Simulation summary

Crystal & Space group & System & experimental value & Theory & Remark & Result \\
\hline
monoclinic Pd$_{4}$GeSi$_{3}$ & Pm & - & - & PBE & - & ρ 7.837 g cm⁻³; mean NN distance 2.473 angstrom; unit-cell parameter a 5.717 angstrom; unit-cell edge length b 3.446 angstrom; c lattice constant 6.266 angstrom; lattice angle β of the conventional cell 90.03 deg \\
Ba2YNbO6 & Fm-3m & +5.4% shear strain between [110] and [001] & unstrained Ba2YNbO6 (Fm-3m): highest zone-centre phonon 806 cm⁻¹ (powder, Raman) & PET-OMAD-S (machine-learned potential) & without LO-TO splitting & highest Γ-point phonon frequency 766 cm⁻¹ \\